DFT results

MoPt2-type VPt2 [Immm]; vdW-DF-cx; unit cell dimension a: 2.717 Å; unit-cell parameter b: 3.783 Å; lattice constant c: 8.326 Å; vs measured: a = 2.73, b = 3.8, c = 8.323 Å (diffraction, on the paper's own axes)
wurtzite CdSe [P63mc]; revPBE+D3; highest vibrational frequency at Γ including longitudinal-transverse optical splitting: 205 1/cm; vs measured: zone-centre LO phonon 218 cm⁻¹ (hexagonal, infrared lattice spectra)
Ag₂GeS₃ [Cmc2₁]; AM05; unit cell dimension a: 11.742 Å; unit-cell parameter b: 6.915 Å; lattice constant c: 6.449 Å; vs measured: a = 11.788, b = 7.075, c = 6.343 Å (300 K, synchrotron powder XRD, on the paper's own axes)
alpha-NbO₂; PBEsol (remark: of the electrons alone, at long wavelengths); optical refractive index: 3.81; Δn: 0.348
CaCl2-type CaBr₂ [Pnnm]; B3LYP; computed energy band gap: 5.91 eV
CdCl2-type CoCl₂; PBE; volume per atom: 24.3 Å³/atom; vs measured: volume 21.09 Å³/atom (diffraction)
trirutile Ta₂ZnO₆; HSE06, corrected for spin-orbit coupling; enthalpy of formation: -2.64 eV per atom
Rb3Nb2AsSe11 [Cc]; revPBE; enthalpy of formation: -0.72 eV per atom
Pd(IO3)2 [Pbca], on the r2SCAN+rVV10 structure; G0W0 from HSE06; computed smallest valence-to-conduction band separation at the same k-point: 3.72 eV
jacobsite (Fe₂MnO₄); AM05; spin moment at the Mn site: 2.83 Bohr magnetons; spin moment at the Fe site: 3.51 Bohr magnetons; vs measured: ordered moment 4.6 μB (spinel, powder, for Mn, 4.2 K, mean over tetrahedral A site, about 81% Mn, rest Fe, neutron diffraction), ordered moment 3.78 μB (spinel, for Fe, 300 K, octahedral B site, neutron diffraction)
rutile RuO₂; optB88-vdW; enthalpy of formation: -1.27 eV per atom; vs measured: formation enthalpy -72.8 kcal/mol (298 K)
LiGaSe2 [Pna21], on the r2SCAN structure; LC-ωPBE; computed energy band gap: 7.83 eV; vs measured: band gap 3.65 eV (single crystal, 298 K)